{"compound": "tetragonal GeMoSi", "space_group": "I4mm", "method": "r2SCAN+rVV10", "density of electronic states g(E) within roughly 0.2 eV on either side of the Fermi level [states/eV per atom]": 0.093}
{"compound": "rhombohedral Ag2Li7N3", "space_group": "R-3m", "system": "+3.6% shear strain between [1-100] and [0001]", "method": "GGA-PBEsol", "calculated bandgap energy [eV]": 0.60}
{"compound": "YP", "space_group": "Fm-3m", "method": "r²SCAN", "bulk modulus B [GPa]": 90}
{"compound": "hexagonal BFeNb", "space_group": "P-62m", "method": "GGA-PBEsol", "cell parameter a [Å]": 5.920, "lattice constant c [Å]": 3.174, "mass density [g/cm^3]": 8.253, "average nearest-neighbor distance ⟨d_NN⟩ [Å]": 2.254, "expt.": "a = 6.015, c = 3.222 Å (ZrNiAl type (ordered Fe2P), X-ray diffraction)"}
{"compound": "orthorhombic Mo2S8TaW", "space_group": "Imm2", "system": "+3.6% biaxial strain in the (010) plane, other dimensions held", "method": "optB88-vdW", "density of electronic states g(E) within roughly 0.4 eV on either side of the Fermi level [states/eV per atom]": 0.208}
{"compound": "tetragonal AgLa2Zn", "space_group": "P4/mmm", "method": "BLYP", "density of electronic states g(E) within roughly 0.2 eV on either side of the Fermi level [states/eV per atom]": 1.108, "Fermi velocity averaged over the Fermi surface [10⁵ m/s]": 2.935}
{"compound": "Ag9CuIn2Sn4", "space_group": "Cm", "system": "+1% uniaxial strain along [100]", "method": "GGA-PBEsol", "calculated bandgap energy [eV]": 0.00}
{"compound": "cubic CaO3Ti", "space_group": "Pm-3m", "system": "on the lattice of SrTiO3", "method": "GGA-PBEsol", "bulk modulus B [GPa]": 159, "expt.": "unstrained CaO3Ti (Pnma): bulk modulus 175 GPa (ultrasonic interferometry)"}
{"compound": "AgO", "space_group": "P21/c", "system": "+1.6% biaxial strain in the (001) plane", "method": "GGA-PBE", "E_strain [meV per atom]": 1.440, "direction-averaged in-plane stress σ_ip (positive for tension) [GPa]": 1.175}
{"compound": "orthorhombic Cr2O3S3", "space_group": "Cmmm", "method": "CHGNet 0.3.0 (machine-learned potential)", "volume per atom [Å3/atom]": 16.9}
{"compound": "NiAs-type STi", "system": "+1.5% biaxial strain in the (0001) plane", "method": "GGA-PBE", "lowest zone-centre optic mode frequency (negative when imaginary) [cm-1]": 235.4}
{"compound": "rocksalt NZr", "space_group": "Fm-3m", "method": "LDA", "volume per atom [Å3/atom]": 11.6, "expt.": "volume 11.99 Å³/atom (diffraction)"}
{"compound": "trigonal C4Nb3Ta3Ti2", "space_group": "P3m1", "system": "-0.5% uniaxial strain along [0001]", "method": "optB88-vdW", "density of electronic states g(E) within roughly 0.4 eV on either side of the Fermi level [states/eV per atom]": 0.578, "E_strain [meV per atom]": 0.317, "stress along the uniaxial loading direction (positive for tension) [GPa]": -1.858}
{"compound": "TiTaRuAl", "space_group": "P4mm", "method": "GGA-PBE", "ΔE_f [eV/atom]": -0.32}
{"compound": "NiSnN2", "space_group": "P3m1", "method": "PET-OMat-S (machine-learned potential)", "C44 [GPa]": 16.70, "Poisson's ratio (Voigt–Reuss–Hill average)": 0.390, "polycrystalline longitudinal sound velocity [km/s]": 5.436, "polycrystalline transverse sound velocity [km/s]": 2.305, "Debye characteristic temperature from elastic data [K]": 329.5}
{"compound": "rhombohedral Al2BiO6Ti", "space_group": "R32", "method": "SCAN", "density of electronic states g(E) within roughly 0.2 eV on either side of the Fermi level [states/eV per atom]": 0.293, "spin polarization near E_F [%]": 100, "largest on-site spin moment [μB]": 0.972}
{"compound": "CuInSn2O6", "space_group": "Amm2", "method": "SevenNet-0 (machine-learned potential)", "remark": "without LO-TO splitting", "highest Γ-point phonon frequency [cm-1]": 745}
{"compound": "RbAgCl2", "space_group": "P4/mmm", "method": "GGA-PBEsol", "remark": "without LO-TO splitting", "highest Γ-point phonon frequency [cm-1]": 233}
{"compound": "monoclinic BiO3Sc", "space_group": "Cc", "method": "LDA", "remark": "doubtful", "hole conductivity effective mass (directional harmonic mean) [m₀]": 1.856}
{"compound": "tetragonal Hf2N", "space_group": "P42/mnm", "system": "+2.25% biaxial strain in the (001) plane, other dimensions held", "method": "PET-MAD-S 1.6 (machine-learned potential)", "E_strain [meV per atom]": 20.54, "direction-averaged in-plane stress σ_ip (positive for tension) [GPa]": 9.008}
{"compound": "trigonal CrN6NbTi4", "space_group": "P-3m1", "system": "-0.5% uniaxial strain along [0001]", "method": "GGA-PBEsol", "density of electronic states g(E) within roughly 0.4 eV on either side of the Fermi level [states/eV per atom]": 0.435, "spin polarization near E_F [%]": 3.27, "largest on-site spin moment [μB]": 2.083, "E_strain [meV per atom]": 0.274, "stress along the uniaxial loading direction (positive for tension) [GPa]": -1.817}
{"compound": "cubic Li8OSe3", "space_group": "Pm-3m", "method": "GGA-PBE", "ΔE_f [eV/atom]": -1.31}
{"compound": "orthorhombic ReSe8TaW2", "space_group": "Pmm2", "system": "-0.8% uniaxial strain along [001]", "method": "PBE+D3(BJ)", "cell parameter a [Å]": 3.337, "unit-cell parameter b [Å]": 12.46, "lattice constant c [Å]": 5.685, "mass density [g/cm^3]": 9.602, "average nearest-neighbor distance ⟨d_NN⟩ [Å]": 2.533, "minimum distance from Se to its nearest neighbors [Å]": 2.513}
{"compound": "rhombohedral MnO", "space_group": "R-3m", "method": "PBEsol+U", "largest on-site spin moment [μB]": 4.579, "expt.": "ordered moment 4.45 μB (AF rB1 (rhombohedrally distorted B1), for Mn)"}
{"compound": "monoclinic C5GeSi5Sn", "space_group": "Cm", "method": "PET-MAD-S 1.6 (machine-learned potential)", "ΔE_f [eV/atom]": 0.20}
{"compound": "hexagonal GaZr", "space_group": "P-6m2", "system": "on the lattice of HfZr", "method": "GGA-PBE", "average nearest-neighbor distance ⟨d_NN⟩ [Å]": 3.163, "mean distance d_avg of the 12 nearest atoms from the Ga site [Å]": 3.189}
{"compound": "CuWO3", "space_group": "Pm-3m", "system": "on the lattice of LiWO3", "method": "PET-OMat-S (machine-learned potential)", "lowest zone-centre optic mode frequency (negative when imaginary) [cm-1]": -81.75}
{"compound": "MgCuO2", "space_group": "P3m1", "method": "r²SCAN", "remark": "doubtful: it includes the strain energy of another functional's geometry", "ΔE_f [eV/atom]": -1.72}
{"compound": "rhombohedral BaMnO3", "space_group": "R3m", "system": "+4.5% biaxial strain in the (0001) plane", "method": "GGA-PBEsol", "largest on-site spin moment [μB]": 2.573, "E_strain [meV per atom]": 37.53, "direction-averaged in-plane stress σ_ip (positive for tension) [GPa]": 10.13, "expt.": "unstrained BaMnO3 (hexagonal, P63/mmc): ordered moment 3 μB (for Mn, 1.8 K)"}
{"compound": "tetragonal NiPbTe4Tl2", "space_group": "I-42m", "method": "revPBE", "remark": "doubtful: it includes the strain energy of another functional's geometry", "ΔE_f [eV/atom]": -0.06}
{"compound": "PbYGaO4", "space_group": "I4mm", "method": "GGA-PBE", "mass density [g/cm^3]": 7.469, "average nearest-neighbor distance ⟨d_NN⟩ [Å]": 2.073, "cell parameter a [Å]": 3.714, "lattice constant c [Å]": 13.86, "d_avg (Pb site to first-shell neighbours) [Å]": 2.189}
{"compound": "WAl4", "space_group": "I4/m", "method": "WC", "density of electronic states g(E) within roughly 0.2 eV on either side of the Fermi level [states/eV per atom]": 0.519}